Simulation summary

Ag2 Cu1 In1 [I-4m2], on the lattice of Ag2CuAl by r2SCAN meta-GGA -> calculated bandgap energy 0.00 eV
δ-Pd2Al3 by DFT (PBEsol) -> D(E) averaged from about 0.2 eV below to about 0.2 eV above EF 0.233 states/eV per atom, ħω_p (directional average) 5.851 eV, intraband plasma frequency ωp (E ∥ ab) 6.233 eV, intraband plasma frequency ωp (E ∥ c) 5.001 eV, direction-averaged resistivity scaling figure of merit (ρ0λ) 14.05 10⁻¹⁶ Ω m², ρλ perpendicular to the c-axis 12.51 10⁻¹⁶ Ω m²
TaAs2 [C2/m] by DFT (PBEsol) -> Hill shear modulus 104.0 GPa, VRH Young's modulus 252.5 GPa, Poisson's ratio (Hill) 0.214, polycrystalline longitudinal sound velocity 5.254 km s⁻¹, S-wave velocity of the polycrystalline material 3.170 km s⁻¹, ΘD (elastic) 400.5 K
rock-salt ScAs [Fm-3m] by PET-OMAD-S (machine-learned potential) -> polycrystalline longitudinal sound velocity 5.598 km s⁻¹, S-wave velocity of the polycrystalline material 3.196 km s⁻¹, ΘD (elastic) 390.7 K
GaScN2 [R3m] by PET-OMAD-S (machine-learned potential) -> mean atomic volume 12.8 Å^3/atom
AlB2-type hafnium diboride [P6/mmm], -1.6% uniaxial strain along [0001] by r2SCAN meta-GGA -> ρλ along the c-axis 24.72 10⁻¹⁶ Ω m², E_strain 3.465 meV/atom, longitudinal stress in uniaxial tension (+) or compression (−) -6.852 GPa
CsCl-type rhodium aluminide, -1.5% uniaxial strain along [111], other dimensions held by DFT-LDA -> ρλ perpendicular to the c-axis 16.69 10⁻¹⁶ Ω m², ρλ along the c-axis 16.98 10⁻¹⁶ Ω m², E_strain 3.931 meV/atom, longitudinal stress in uniaxial tension (+) or compression (−) -6.300 GPa
Mg2 Sb2 Sr1 [C2/m] by DFT-LDA -> mean atomic volume 28.6 Å^3/atom; vs measured: Mg2 Sb2 Sr1 (P-3m1): volume 29.96 Å³/atom (diffraction)